Calculated properties

BN (Fmm2), at 3 GPa | LDA | mean atomic volume: 8 Å3/atom; vs experimental value: BN (F-43m) at ambient pressure: volume 5.91 Å³/atom (diffraction)
BiVO4 (Cmmm) | PBEsol | unit cell dimension a: 6.980 angstrom | cell length b: 7.037 angstrom | unit-cell parameter c: 3.097 angstrom | crystallographic density D_x: 7.071 g cm⁻³ | mean distance to the closest neighbouring atom: 1.942 angstrom; vs experimental value: BiVO4 (pucherite, Pbcn): density 6.63 g/cm³ (calculated from unit cell, X-ray)